Calculated properties

AlAgSTe [Pmm2] | r²SCAN (remark: doubtful) | unit-cell edge length c: 5.877 Å
Pb2HfNbO6 [P4/mmm], uniaxial [100] strain of -2% | LDA | unit-cell edge length c: 8.139 Å | theoretical density: 9.912 g/cm3 | ⟨dNN⟩: 2.164 Å | min. Hf–1NN distance: 1.981 Å | maximum first-shell Hf–neighbour separation r_max: 2.065 Å | mean strain normal to the load axis: 0.472 %
In5P4Sb [I-4m2], uniaxial [100] strain of +1% | GGA-PBEsol | unit-cell edge length c: 29.81 Å | theoretical density: 5.004 g/cm3 | ⟨dNN⟩: 2.585 Å | min. Sb–1NN distance: 2.760 Å | maximum first-shell Sb–neighbour separation r_max: 2.762 Å | mean strain normal to the load axis: -0.279 %
SnSi4Ge5 [R3m], -1.5% equibiaxial strain in (10-10) | GGA-PBEsol | unit-cell edge length c: 48.36 Å | theoretical density: 4.463 g/cm3 | ⟨dNN⟩: 2.392 Å | min. Sn–1NN distance: 2.526 Å | maximum first-shell Sn–neighbour separation r_max: 2.604 Å | εzz (z normal to the (10-10) plane): 0.967 %
Nb2Cr2CN [P4mm], uniaxial [100] strain of -1.5% | GGA-PBEsol | unit-cell edge length c: 7.231 Å | theoretical density: 7.939 g/cm3 | ⟨dNN⟩: 2.041 Å | min. N–1NN distance: 1.977 Å | maximum first-shell N–neighbour separation r_max: 2.261 Å | mean strain normal to the load axis: 0.401 %
Pb2MoWO8 [I-4], uniaxial [110] strain of -1% | GGA-PBEsol | unit-cell edge length c: 11.98 Å | theoretical density: 7.734 g/cm3 | ⟨dNN⟩: 1.922 Å | min. Pb–1NN distance: 2.583 Å | maximum first-shell Pb–neighbour separation r_max: 2.629 Å | mean strain normal to the load axis: 0.339 %; vs lab value: unstrained PbMo0.5W0.5O4 (alloy, tungstenian wulfenite (chillagite), I41/a): density = 7.5 g/cm³ (single crystal, natural mineral, specific gravity, W:Mo about 1:1)
SnMoS2Se2 [P3m1], -0.8% equibiaxial strain in (0001) | PBE+D3(BJ) (remark: doubtful: the k-mesh, or the interpolation on it, may be too coarse) | unit-cell edge length c: 12.29 Å | theoretical density: 5.874 g/cm3 | ⟨dNN⟩: 2.548 Å | min. Sn–1NN distance: 2.559 Å | maximum first-shell Sn–neighbour separation r_max: 2.698 Å | εzz (z normal to the (0001) plane): 0.691 %
iron monoantimonide (FeSb) [P6_3/mmc], NM calculation | GGA-PBEsol (remark: doubtful) | unit-cell edge length c: 4.929 Å; vs lab value: FeSb (NiAs type, P63/mmc): a = 4.06, c = 5.13 Å (composition may deviate from nominal)
CdZn2In2O6 [R3m], -1.6% equibiaxial strain in (11-20) | GGA-PBEsol | unit-cell edge length c: 42.39 Å | theoretical density: 6.457 g/cm3 | ⟨dNN⟩: 2.029 Å | min. In–1NN distance: 1.997 Å | maximum first-shell In–neighbour separation r_max: 2.252 Å | εzz (z normal to the (11-20) plane): 1.897 %
In3ScAl2N6 [P31m], uniaxial [11-20] strain of -0.8% | GGA-PBE | unit-cell edge length c: 5.501 Å | theoretical density: 5.283 g/cm3 | ⟨dNN⟩: 1.997 Å | min. N–1NN distance: 1.890 Å | maximum first-shell N–neighbour separation r_max: 2.201 Å | mean strain normal to the load axis: 0.242 %
2H-MoTe2 [P63/mmc], -1% uniaxial strain along [11-20] | r2SCAN+rVV10 | unit-cell edge length c: 14.23 Å | theoretical density: 7.584 g/cm3 | ⟨dNN⟩: 2.719 Å | min. Mo–1NN distance: 2.719 Å | maximum first-shell Mo–neighbour separation r_max: 2.726 Å | mean strain normal to the load axis: 0.199 %; vs lab value: unstrained MoTe2 (P63/mmc): density = 7.7 g/cm³; unstrained MoTe2 (hexagonal, P63/mmc): a = 3.52, c = 13.97 Å
NaCrSe2 [R-3m], uniaxial [1-100] strain of +1.5% | GGA-PBEsol | unit-cell edge length c: 20.12 Å | theoretical density: 4.765 g/cm3 | ⟨dNN⟩: 2.637 Å | min. Cr–1NN distance: 2.531 Å | maximum first-shell Cr–neighbour separation r_max: 2.545 Å | mean strain normal to the load axis: -0.403 %; vs lab value: unstrained NaCrSe2 (CsCl2I type, R-3m): a = 3.708, c = 20.29 Å
SrScB4C4 [P4/m], uniaxial [110] strain of -2% | GGA-PBEsol | unit-cell edge length c: 3.587 Å | theoretical density: 3.677 g/cm3 | ⟨dNN⟩: 1.740 Å | min. Sc–1NN distance: 2.619 Å | maximum first-shell Sc–neighbour separation r_max: 2.736 Å | mean strain normal to the load axis: 0.479 %
Hf2CrN3 [P-3m1], +4.5% equibiaxial strain in (0001) | GGA-PBE (remark: doubtful) | unit-cell edge length c: 7.126 Å | min. Hf–1NN distance: 2.233 Å
mercurous bromide (HgBr) [I4/mmm], uniaxial [100] strain of +0.8% | r2SCAN+D3(BJ) | unit-cell edge length c: 11.29 Å | theoretical density: 7.650 g/cm3 | ⟨dNN⟩: 2.588 Å | min. Hg–1NN distance: 2.588 Å | maximum first-shell Hg–neighbour separation r_max: 2.592 Å | mean strain normal to the load axis: -0.383 %; vs lab value: unstrained HgBr (I4/mmm): density = 7.51 g/cm³; unstrained HgBr (HgCl type, I4/mmm): a = 4.66, c = 11.12 Å
SnSi7 [R3], -4.5% equibiaxial strain in (11-20) | GGA-PBEsol | unit-cell edge length c: 5.443 Å | theoretical density: 3.623 g/cm3 | ⟨dNN⟩: 2.349 Å | min. Si–1NN distance: 2.296 Å | maximum first-shell Si–neighbour separation r_max: 2.580 Å | εzz (z normal to the (11-20) plane): 3.232 %
Ta2NbCo9 [P-3m1], +2% equibiaxial strain in (10-10) | GGA-PBE | unit-cell edge length c: 6.418 Å | theoretical density: 11.08 g/cm3 | ⟨dNN⟩: 2.556 Å | min. Ta–1NN distance: 2.556 Å | maximum first-shell Ta–neighbour separation r_max: 2.619 Å | εzz (z normal to the (10-10) plane): -1.292 %
SnCuO2 [P4mm] | PBE+D3(BJ) (remark: doubtful) | unit-cell edge length c: 4.131 Å
aluminum nitride (AlN), -1.6% equibiaxial strain in (10-10) | GGA-PBE | unit-cell edge length c: 4.944 Å | theoretical density: 3.261 g/cm3 | ⟨dNN⟩: 1.889 Å | min. N–1NN distance: 1.889 Å | maximum first-shell N–neighbour separation r_max: 1.899 Å | εzz (z normal to the (10-10) plane): 0.998 %; vs lab value: unstrained AlN (2H, P63mc): density = 3.26 g/cm³; unstrained AlN (hexagonal, P63mc): a = 3.11, c = 4.979 Å
NiBi2HfO6 [R3] | GGA-PBEsol (remark: doubtful) | unit-cell edge length c: 14.06 Å | average distance from the Hf site to its 6 nearest neighbors: 2.089 Å
MgZnO2 [P3m1], +1% biaxial strain in the (10-10) plane | GGA-PBE | unit-cell edge length c: 5.260 Å | theoretical density: 4.073 g/cm3 | ⟨dNN⟩: 2.001 Å | min. Zn–1NN distance: 2.014 Å | maximum first-shell Zn–neighbour separation r_max: 2.016 Å | εzz (z normal to the (10-10) plane): -0.981 %
InCuO [Cmme] | GGA-PBEsol (remark: doubtful) | unit-cell edge length c: 3.988 Å
Co2NiSi6 [I4/mmm], uniaxial [100] strain of +1% | GGA-PBE | unit-cell edge length c: 16.05 Å | theoretical density: 4.901 g/cm3 | ⟨dNN⟩: 2.315 Å | min. Si–1NN distance: 2.301 Å | maximum first-shell Si–neighbour separation r_max: 2.352 Å | mean strain normal to the load axis: -0.289 %
MgCd2ZnO4 [P3m1], -1.2% equibiaxial strain in (10-10) | GGA-PBEsol | unit-cell edge length c: 11.07 Å | theoretical density: 5.680 g/cm3 | ⟨dNN⟩: 2.031 Å | min. Mg–1NN distance: 1.957 Å | maximum first-shell Mg–neighbour separation r_max: 2.035 Å | εzz (z normal to the (10-10) plane): 1.538 %
manganese sulfide (MnS) [P6_3/mmc], uniaxial [11-20] strain of -0.8% | GGA-PBE | unit-cell edge length c: 5.932 Å | theoretical density: 4.518 g/cm3 | ⟨dNN⟩: 2.516 Å | min. S–1NN distance: 2.516 Å | maximum first-shell S–neighbour separation r_max: 2.527 Å; vs lab value: unstrained MnS (α, Fm-3m): density = 3.99 g/cm³ (pycnometry)
Y2PCl3 [P4/mmm], -0.75% equibiaxial strain in (100) | GGA-PBEsol | unit-cell edge length c: 5.191 Å | theoretical density: 3.388 g/cm3 | ⟨dNN⟩: 2.635 Å | min. Y–1NN distance: 2.596 Å | maximum first-shell Y–neighbour separation r_max: 2.739 Å | εzz (z normal to the (100) plane): 0.138 %
Cs5Sr2As3 [I4/mmm], -0.75% equibiaxial strain in (100) | GGA-PBE | unit-cell edge length c: 26.47 Å | theoretical density: 4.112 g/cm3 | ⟨dNN⟩: 3.570 Å | min. Cs–1NN distance: 3.752 Å | maximum first-shell Cs–neighbour separation r_max: 4.030 Å | εzz (z normal to the (100) plane): 0.610 %
Sr2ZrRuO6 [I4/m], uniaxial [100] strain of +1% | GGA-PBE | unit-cell edge length c: 8.152 Å | theoretical density: 5.780 g/cm3 | ⟨dNN⟩: 2.137 Å | min. Zr–1NN distance: 2.078 Å | maximum first-shell Zr–neighbour separation r_max: 2.092 Å | mean strain normal to the load axis: -0.285 %
HfZr2TiO8 [I-42m], uniaxial [100] strain of -1.5% | r²SCAN | unit-cell edge length c: 10.44 Å | theoretical density: 6.812 g/cm3 | ⟨dNN⟩: 1.975 Å | min. Zr–1NN distance: 2.044 Å | maximum first-shell Zr–neighbour separation r_max: 2.053 Å | mean strain normal to the load axis: 0.435 %
VHfTaS6 [P3m1], -2% uniaxial strain along [1-100] | PBE+D3(BJ) | unit-cell edge length c: 16.99 Å | theoretical density: 5.995 g/cm3 | ⟨dNN⟩: 2.439 Å | min. V–1NN distance: 2.364 Å | maximum first-shell V–neighbour separation r_max: 2.389 Å | mean strain normal to the load axis: 0.359 %
Li3Ag3Sn2 [R3m], uniaxial [1-100] strain of -0.5% | r²SCAN | unit-cell edge length c: 22.78 Å | theoretical density: 6.789 g/cm3 | ⟨dNN⟩: 2.818 Å | min. Sn–1NN distance: 2.798 Å | maximum first-shell Sn–neighbour separation r_max: 3.334 Å | mean strain normal to the load axis: 0.289 %
ilmenite-type zinc metatitanate [R-3], +2.4% equibiaxial strain in (11-20) | GGA-PBEsol | unit-cell edge length c: 14.16 Å | theoretical density: 5.091 g/cm3 | ⟨dNN⟩: 1.896 Å | min. Ti–1NN distance: 1.854 Å | maximum first-shell Ti–neighbour separation r_max: 2.105 Å | εzz (z normal to the (11-20) plane): -1.968 %; vs lab value: unstrained ZnTiO3 (R-3): a = 5.078, c = 13.924 Å (single crystal, single-crystal X-ray diffraction); unstrained ZnTiO3 (R-3): density = 5.12 g/cm³ (298 K)